Formula  Space group  System  Functional  Result  measured
NaBaZrBiO₆  P4/nmm, #129  -  DFT-r2SCAN  crystal density 6.375 g/cm3; mean nearest-neighbor separation 2.238 angstrom; lattice parameter a 5.887 angstrom; unit-cell parameter c 8.365 angstrom  -
NbMoSe₄ (niobium molybdenum selenide)  P2₁/m, #11  -  PBE+D3(BJ)  crystal density 6.784 g/cm3; mean nearest-neighbor separation 2.563 angstrom; lattice parameter a 5.904 angstrom; lattice parameter b 3.340 angstrom; unit-cell parameter c 12.65 angstrom; cell angle beta (conventional cell) 97.91 degrees  -
half-Heusler yttrium platinum antimonide  -  -  DFT-r2SCAN  crystal density 9.438 g/cm3; mean nearest-neighbor separation 2.851 angstrom; lattice parameter a 6.585 angstrom; ⟨dNN⟩ (Pt site, 8-fold coordination) 2.851 angstrom  a = 6.538 Å (MgAgAs type)
4H-Ag  P63/mmc  -  DFT-PBEsol  crystal density 10.75 g/cm3; mean nearest-neighbor separation 2.865 angstrom; lattice parameter a 2.868 angstrom; unit-cell parameter c 9.354 angstrom; minimum Ag–neighbor distance d_min 2.865 angstrom  a = 2.886, c = 10 Å (diffraction); Ag (cubic close-packed, Fm-3m): density 10.5 g/cm³
CdGeSe₂  I4/mcm, #140  -  rev-vdW-DF2  crystal density 6.237 g/cm3; mean nearest-neighbor separation 2.782 angstrom; lattice parameter a 7.275 angstrom; unit-cell parameter c 6.901 angstrom; ⟨dNN⟩ (Se site, 2-fold coordination) 2.661 angstrom  -
BiTaO4  I41/a  -  DFT-PBEsol  crystal density 9.515 g/cm3; mean nearest-neighbor separation 1.974 angstrom; lattice parameter a 5.315 angstrom; unit-cell parameter c 11.22 angstrom; minimum Bi–neighbor distance d_min 2.425 angstrom  BiTaO4 (phase not stated): density 9.149 g/cm³ (from XRD lattice parameters)
plumbous bromide  P4₂/mnm, #136  -  DFT-r2SCAN  crystal density 5.264 g/cm3; mean nearest-neighbor separation 3.030 angstrom; lattice parameter a 7.115 angstrom; unit-cell parameter c 4.574 angstrom; ⟨dNN⟩ (Br site, 2-fold coordination) 3.035 angstrom  PbBr2 (Pnma): density 6.66 g/cm³ (298 K)
BeY₂As₂Te  P6̄m2, #187  -  DFT-PBEsol  crystal density 4.484 g/cm3; mean nearest-neighbor separation 2.492 angstrom; lattice parameter a 4.328 angstrom; unit-cell parameter c 10.60 angstrom; ⟨dNN⟩ (Y site, 3-fold coordination) 2.778 angstrom  -
Pt₂MgCoO₄ (platinum magnesium cobalt oxide)  P2/m, #10  -  DFT-PBEsol  crystal density 10.62 g/cm3; mean nearest-neighbor separation 1.913 angstrom; lattice parameter a 4.947 angstrom; lattice parameter b 2.839 angstrom; unit-cell parameter c 6.213 angstrom; cell angle beta (conventional cell) 105.6 degrees  -
InSb  P-6m2  -  DFT-PBEsol  crystal density 7.556 g/cm3; mean nearest-neighbor separation 3.303 angstrom; lattice parameter a 3.303 angstrom; unit-cell parameter c 5.503 angstrom; ⟨dNN⟩ (In site, 12-fold coordination) 3.325 angstrom  InSb (zincblende, F-43m): density 5774 kg/m³ (300 K)
cubic tungstia  -  under biaxial strain of +1.5% in the (110) plane  DFT-PBEsol  crystal density 6.883 g/cm3; mean nearest-neighbor separation 1.910 angstrom; shortest W–neighbor distance in the first coordination shell 1.904 angstrom; longest W–X distance (X = first-shell neighbor) 1.929 angstrom; out-of-plane strain normal to (110) -1.149 %  unstrained WO3 (monoclinic, P21/c): density 7.2 g/cm³
rutile-type zirconium(IV) oxide  -  -  DFT-PBE  crystal density 5.200 g/cm3; mean nearest-neighbor separation 2.118 angstrom; lattice parameter a 4.907 angstrom; unit-cell parameter c 3.268 angstrom; minimum Zr–neighbor distance d_min 2.118 angstrom  ZrO2 (phase not stated): density 5.7 g/cm³ (298 K)
Hg4ZnS5  I-4m2  -  DFT-PBE  crystal density 6.692 g/cm3; mean nearest-neighbor separation 2.533 angstrom; lattice parameter a 4.143 angstrom; unit-cell parameter c 29.73 angstrom; ⟨dNN⟩ (S site, 4-fold coordination) 2.552 angstrom  -
ZrSnS₂Se₂  P3m1, #156  -  r2SCAN+D3(BJ)  crystal density 4.911 g/cm3; mean nearest-neighbor separation 2.615 angstrom; lattice parameter a 3.735 angstrom; unit-cell parameter c 12.09 angstrom; ⟨dNN⟩ (Zr site, 6-fold coordination) 2.628 angstrom  -
calcium difluoride  Fm3̄m, #225  under biaxial strain of -1% in the (001) plane  DFT-PBEsol  crystal density 3.292 g/cm3; mean nearest-neighbor separation 2.339 angstrom; shortest F–neighbor distance in the first coordination shell 2.339 angstrom; longest F–X distance (X = first-shell neighbor) 2.339 angstrom; out-of-plane strain normal to (001) 0.598 %  unstrained CaF2 (Fm-3m): density 3.19 g/cm³ (single crystal)
FeRu₃PtNi₃ intermetallic  P4̄m2, #115  -  DFT-PBEsol  crystal density 12.43 g/cm3; mean nearest-neighbor separation 2.531 angstrom; lattice parameter a 3.680 angstrom; unit-cell parameter c 7.206 angstrom; ⟨dNN⟩ (Ru site, 12-fold coordination) 2.600 angstrom  -